{"formula": "tetragonal AgCu₂SiS₄", "sg": "No. 121", "xc": "PET-MAD-S 1.6 (machine-learned potential)", "bulk modulus [GPa]": 74}
{"formula": "monoclinic barium phosphide (BaP₃)", "sg": "No. 12", "xc": "HSE", "lattice parameter a [Å]": 11.72, "lattice parameter b [Å]": 7.692, "unit-cell parameter c [Å]": 4.759, "ρ_calc [g/cm³]": 3.857, "average nearest-neighbor distance [Å]": 2.442, "angle between the a and c axes of the conventional cell [°]": 112.5}
{"formula": "Hf3ZrS8", "sg": "P2/m", "xc": "r²SCAN", "remark": "doubtful: two programs disagree under PBEsol", "lattice parameter a [Å]": 6.246, "unit-cell parameter c [Å]": 11.57}
{"formula": "wurtzite indium monoarsenide", "sg": "No. 186", "case": "under uniaxial strain of -0.8% in the [0001] direction", "lab value": "unstrained InAs (F-43m): volume = 27.79 Å³/atom (diffraction)", "xc": "vdW-DF2", "volume per atom [Å^3/atom]": 32.3}
{"formula": "FeB-type manganese monoboride", "case": "ε_biax = -1% in the (100) plane", "xc": "r²SCAN", "maximum first-shell bond length around manganese [Å]": 2.207, "(100) out-of-plane strain [%]": 0.827}
{"formula": "Sc2Ru3Ir", "sg": "R-3m", "xc": "MACE-MPA-0 (machine-learned potential)", "volume per atom [Å^3/atom]": 16.6}
{"formula": "rhombohedral intermetallic ScZnGa₂", "sg": "No. 166", "xc": "GGA-PBEsol", "Θ_D (elastic) [K]": 351.5}
{"formula": "orthorhombic cesium lithium antimonide (CsLi₂Sb)", "sg": "No. 59", "xc": "LDA (VWN)", "CBM effective mass [mₑ]": 0.21}